According to SevenNet-0 (machine-learned potential), orthorhombic ordered Ge<sub>0.375</sub>Si<sub>0.625</sub> [Amm2] (+1% biaxial strain in the (100) plane) has a strain-induced change in total energy of 1.827 meV per atom and an average in-plane stress (σ<sub>xx</sub> + σ<sub>yy</sub>)/2 (tensile > 0) of 1.337 GPa.
According to LDA, orthorhombic ordered CuAl<sub>0.5</sub>Ga<sub>0.5</sub>O<sub>2</sub> [Imm2] (-1% biaxial strain in the (001) plane) has a calculated minimum direct band gap of 1.539 eV.
At the PBE level, tetragonal MoTiSr<sub>2</sub>O<sub>6</sub> [I4/m] shows an electronic DOS in a window of about ±0.2 eV centered on the Fermi energy of 0.338 states/eV per atom and a spin polarization ratio near the Fermi energy of 10.77 %.
At the PBE level, TiPdNi2Si4 [Pm] (+1.8% shear strain between [001] and [010]) shows an electronic DOS in a window of about ±0.2 eV centered on the Fermi energy of 0.571 states/eV per atom.
At the PBEsol level, orthorhombic IrGe [Pnma] (+0.5% biaxial strain in the (001) plane) shows a cell volume per atom of 15.5 Å3/atom. When unstrained IrGe (Pnma) is measured, the volume is 15.37 Å³/atom (diffraction).
According to PBE, Sr2TiSnO6 [I4/m] (on the lattice of Sr2HfSnO6) has a CBM effective mass of 0.51 m₀.
At the r2SCAN level, rhombohedral Nb<sub>5</sub>HfN<sub>6</sub> [R32] shows a ρ of 9.329 g/cc, a mean nearest-neighbor separation of 2.208 Å, a lattice parameter along the a axis of 5.185 Å, a lattice constant c of 16.68 Å and a mean Hf-site bond distance (CN = 6) of 2.234 Å.
According to PET-OMAD-S (machine-learned potential), cubic TaBaO<sub>3</sub> [Pm-3m] (remark: without LO-TO splitting) has an ω<sub>max</sub>(Γ) of 561 cm^-1.
According to PET-MAD-S 1.6 (machine-learned potential), B2 LuAu [Pm-3m] has a cell volume per atom of 21.3 Å3/atom. Measurements on it find a volume of 21.35 Å³/atom (diffraction).
According to SevenNet-l3i5 (machine-learned potential), rhombohedral ordered HgSe<sub>0.4</sub>Te<sub>0.6</sub> [R3m] (+2% biaxial strain in the (001) plane) has a wavenumber of the lowest-lying optical phonon at the Brillouin zone centre (negative if imaginary) of 15.52 cm^-1.
At the HSE06@PBE level, gamma-Si<sub>3</sub>N<sub>4</sub> [Fd-3m] (-1% biaxial strain in the (001) plane) shows a calculated bandgap energy of 4.63 eV. As measured, unstrained Si3N4 (Fd-3m) has a band gap of 5.05 eV.
At the LDA level, Ga2AlSbAs2 [Cm] (-1% biaxial strain in the (001) plane) shows a CBM effective mass of 0.05 m₀.